Calculated properties

intermetallic Ag<sub>6</sub>Zn<sub>6</sub>Sn (C2/m), Cd at the Ag position (site 3 of 3), 1 of 12 replaced
functional: r2SCAN
remark: doubtful: the cells may differ in a second way, such as a distortion that only some of them made, so their differences needn't come from the stated change
lattice parameter a: 10.99 Å
lattice parameter b: 8.801 Å
unit-cell parameter c: 5.085 Å
average bond length at the dopant site (14 nearest neighbors): 3.051 Å
relative variation of the volume per atom: 1.239 %

cadmium germanium diphosphide chalcopyrite, Co at the Cd position, 1 of 10 replaced
functional: HSE06
lattice parameter a: 5.723 Å
unit-cell parameter c: 10.84 Å
average bond length at the dopant site (4 nearest neighbors): 2.390 Å
relative variation of the volume per atom: -1.321 %

ScInMnSe<sub>3</sub> (scandium indium manganese selenide) (Cmcm)
functional: PBEsol
remark: not the ground state
lattice parameter a: 3.859 Å
lattice parameter b: 13.42 Å
unit-cell parameter c: 10.40 Å
mass density: 5.565 g/cm^3
nearest-neighbor distance averaged over all atoms: 2.613 Å
shortest nearest-neighbor distance: 2.422 Å

Ba3Sc2Cu2O5S2 (I4/mmm)
functional: r2SCAN
lattice parameter a: 4.137 Å
unit-cell parameter c: 27.25 Å
measured: a = 4.145, c = 27.124 Å (synchrotron powder XRD)

tin oxalate (C2/c), Si at the C position, 1 of 12 replaced
functional: r²SCAN+rVV10
lattice parameter a: 10.55 Å
lattice parameter b: 5.342 Å
unit-cell parameter c: 8.041 Å
average bond length at the dopant site (2 nearest neighbors): 1.586 Å
relative variation of the volume per atom: 0.515 %

Au7Cu2 (P-62m)
functional: r2SCAN
lattice parameter a: 7.751 Å
unit-cell parameter c: 2.842 Å

θ-Al<sub>2</sub>Cu, Zr at the Al position, with 25% zirconium
functional: r2SCAN
lattice parameter a: 5.998 Å
unit-cell parameter c: 5.240 Å
average bond length at the dopant site (15 nearest neighbors): 3.026 Å
relative variation of the volume per atom: 8.250 %

pseudobrookite-type dialuminium titanium pentaoxide, Cr at the Al position, with 8.33% chromium
functional: HSE06
lattice parameter a: 3.607 Å
lattice parameter b: 9.351 Å
unit-cell parameter c: 9.650 Å
average bond length at the dopant site (6 nearest neighbors): 1.968 Å
relative variation of the volume per atom: 0.702 %